First-principles data

DD-RSH-CAM run on tetragonal ScInN2 (I4_1/amd) finished: theoretical smallest direct gap = 2.700 eV
WC run on rhombohedral KTlI2 (R3m), +4.5% [11-20] uniaxial strain, lateral dimensions fixed finished: theoretical smallest direct gap = 2.823 eV
HSE06 run on trigonal NaLiBe2Bi2 (P-3m1) finished: theoretical smallest direct gap = 1.073 eV
HSE06 run on Sr6SnS8 (Fm-3m) finished: theoretical smallest direct gap = 2.118 eV, hole mass (harmonic mean over directions) = 0.647 m_e
PBEsol+SOC run on trigonal NaScTe2 (P-3m1) finished: theoretical smallest direct gap = 0.864 eV
HSE12s run on hexagonal SrCaNCl (P-6m2) finished: theoretical smallest direct gap = 3.368 eV
HSE06 run on tetragonal CsZnTlF4 (I4mm), +1% uniaxial deformation along [001] finished: theoretical smallest direct gap = 5.689 eV
r2SCAN0 run on cubic Cu2S (Pn-3m) finished: theoretical smallest direct gap = 3.604 eV [measured: Cu2S (monoclinic low chalcocite, P21/c): smallest direct gap = 1.47 eV (nanostructure, film, UV-visible reflectance)]
optB88-vdW run on rhombohedral NaRb2TlF6 (R-3) finished: theoretical smallest direct gap = 3.760 eV
sX-LDA run on rhombohedral ScAlPAs (R3m) finished: theoretical smallest direct gap = 1.879 eV
HSE06 run on rhombohedral BaSrTe2 (R-3m), +3% uniaxial deformation along [11-20] finished: theoretical smallest direct gap = 2.868 eV, energy relative to the unstrained cell = 4.433 meV/atom, uniaxial stress, positive in tension = 1.192 GPa
PBEsol run on monoclinic LaLuSi2O7 (C2), with the lattice vectors of YLuSi2O7 finished: theoretical smallest direct gap = 4.880 eV
HSE06 run on rhombohedral ZnIn4As4Se (R3m) finished: theoretical smallest direct gap = 0.506 eV
GW (G0W0@HSE06) run on orthorhombic Ga3AlP2Sb2 (Cmm2), +1.5% uniaxial deformation along [001] finished: theoretical smallest direct gap = 1.069 eV
LDA run on trigonal Pb4Cd2Se5Te (P-3m1), ε_biax = +1.5% in the (0001) plane, all other strains zero finished: theoretical smallest direct gap = 0.351 eV
HSE06+D3 run on trigonal Hf2TiS6 (P-3m1), ε_biax = +2% in the (0001) plane, all other strains zero finished: theoretical smallest direct gap = 1.436 eV, energy relative to the unstrained cell = 8.497 meV/atom, mean in-plane stress, positive in tension = 3.210 GPa
r2SCAN run on monoclinic Sr4As2ClBr (P2/m), ε_biax = +2% in the (100) plane, all other strains zero finished: theoretical smallest direct gap = 1.752 eV
HSE06 run on MgTe (F-43m) finished: theoretical smallest direct gap = 3.263 eV [measured: band gap = 3.4 eV (zincblende, direct, low temperature)]
GAM run on trigonal W4Se5Te3 (P3m1), +2% uniaxial deformation along [1-100] finished: theoretical smallest direct gap = 0.415 eV
HISS+SOC run on hexagonal BaO (P6_3/m) finished: theoretical smallest direct gap = 3.131 eV [measured: BaO (NaCl type, Fm-3m): smallest direct gap = 3.98 eV (single crystal, 2 K, direct gap at X point)]
r2SCAN run on half-Heusler TaRhSn, +1.5% isotropic strain within the (001) plane finished: theoretical smallest direct gap = 1.512 eV
B3PW91 run on hexagonal KLuO2 (P6_3/mmc), under +6.75% shear between [1-100] and [11-20] finished: theoretical smallest direct gap = 5.551 eV
HSEsol+SOC run on trigonal Ge2ZnS2Te (P3m1), with the lattice vectors of Ge2SnS2Te finished: theoretical smallest direct gap = 0.637 eV
sX-LDA run on tetragonal CsHI2 (I4/mcm) finished: theoretical smallest direct gap = 4.344 eV, hole mass (harmonic mean over directions) = 0.781 m_e
LDA run on AgCu2PS4 (Pmn21), +0.8% uniaxial strain along [010] finished: theoretical smallest direct gap = 1.186 eV
HSE06 run on monoclinic HfTiO4 (P2_1/m) finished: theoretical smallest direct gap = 5.346 eV
DD-r2SCANH run on rhombohedral BeZn3S2Se2 (R3m) finished: theoretical smallest direct gap = 3.499 eV
PBE0 run on rhombohedral LuBiO3 (R-3), external pressure of 4 GPa finished: theoretical smallest direct gap = 4.300 eV
AM05 run on tetragonal Ga3AlN4 (I-42m), -4.5% [001] uniaxial strain, lateral dimensions fixed finished: theoretical smallest direct gap = 2.695 eV [measured: Ga3AlN4 (alloy, P63mc): band gap = 3.95 eV (film, 106 nm, 300 K, spectroscopic ellipsometry)]
PBEsol run on orthorhombic Al6P5As (C222), +1.6% uniaxial deformation along [010] finished: theoretical smallest direct gap = 1.342 eV
HSE06 run on rhombohedral MgCd3Zn3S7 (R3m), with the lattice vectors of MgCd3Zn3Se7 finished: theoretical smallest direct gap = 2.178 eV
HISS run on Pb3ZnS3Te (R3m) finished: theoretical smallest direct gap = 2.224 eV, hole mass (harmonic mean over directions) = 0.464 m_e